Compound, Symmetry, Functional, Computed Eg [eV], observed
10H-SiC, P3m1, HSE06, 2.90, "SiC (6H, P63mc): band gap 3.0 eV (UV-Vis-NIR transmission)"
BaSc2Zr3C5, C2/m, r2SCAN, 0.00, -
Pd2Te3Se, "P6_3mc, No. 186", r2SCAN, 0.00, -
CoS2, Pnnm, r²SCAN+rVV10, 0.00, "CoS2 (Pa-3): band gap 0 eV (a metal, no gap)"
Nb2O5, C2/m, HSE06, 4.08, Nb2O5 (amorphous): band gap 3.4 eV
tin(II) tungstate (SnWO4), "P2_1/c, No. 14", HSE06, 3.39, "SnWO4 (β, cubic, P213): band gap 2.6 eV"
RaBi2Te4, "R-3m, No. 166", HSE06, 0.87, -
Sc2Te2Se, "Fddd, No. 70", HSE06, 0.85, -